We ran r2SCAN on monoclinic Mg6 S1 Se2 Te3 (space group Pm) (-2.4% biaxial strain in the (100) plane) and found that its static dielectric constant κ is 7.0.
When rhombohedral Al1 H1 K1 Sb1 (space group R3m) is calculated with r2SCAN+D3(BJ) (remark: doubtful: it includes the strain energy of another functional's geometry), the E_f is -0.45 eV per atom.
We ran PBEsol on trigonal ZnO (zinc oxide) (space group P3m1) (remark: without LO-TO splitting) and found that its highest Γ-point phonon frequency is 540 cm-1. Experiment gives ZnO (P63mc) a highest zone-centre phonon of 552 cm⁻¹ (the silent B1 mode, at 10 K, by inelastic neutron scattering, on a single crystal).
When tetragonal Al2 Cu2 Pd2 Ti1 Zr1 (space group P-4m2) is calculated with PBEsol (remark: without LO-TO splitting), the highest Γ-point phonon frequency is 299 cm-1.
We ran PET-OMat-S+D3(BJ) (machine-learned potential) on tetragonal Nb1 O8 Si2 Y1 (space group I-4) (remark: without LO-TO splitting) and found that its highest Γ-point phonon frequency is 854 cm-1.
We ran r2SCAN on tetragonal CdZnSnSe4 (cadmium zinc tin selenide) (space group I-4) (+2% biaxial strain in the (001) plane) and found that its energy relative to the unstrained structure is 2.904 meV atom⁻¹ and its mean in-plane stress σ∥ (positive = tensile) is 0.825 GPa.
We ran MACE-MPA-0 (machine-learned potential) on cubic MnNi7 intermetallic (space group Fm-3m) and found that its Hill shear modulus is 95.82 GPa, its E_VRH is 247.6 GPa, its elastic stiffness coefficient c11 is 280.3 GPa, its elastic stiffness coefficient c12 is 157.0 GPa, its elastic stiffness coefficient c44 is 128.8 GPa and its isotropic Poisson ratio (VRH) is 0.292.
We ran r2SCAN on tetragonal Cd1 S1 Se1 Zn1 (space group P-4m2) and found that its wavenumber of the lowest-lying optical phonon at the Brillouin zone centre (negative if imaginary) is 42.74 cm-1, its average ε∞ is 6.010 and its zero-frequency electronic refractive index (directional average) is 2.452.
We ran LDA on Zn2In2O5 (space group R3m) and found that its directional harmonic mean hole mass ⟨1/mh*⟩⁻¹ is 1.614 m_e.
We ran r2SCAN on tetragonal TiRhAg2 intermetallic (space group I4/mmm) (at 4.5 GPa) (remark: without LO-TO splitting) and found that its highest Γ-point phonon frequency is 239 cm-1.
When tetragonal Al2 N5 Sb3 (space group I-4m2) is calculated with SCAN, the N(E) within ~0.2 eV of EF is 0.233 states/eV per atom.
When CdHgZn2Te3Se (space group Cm) is calculated with LDA (remark: doubtful: it includes the strain energy of another functional's geometry), the E_f is -0.31 eV per atom.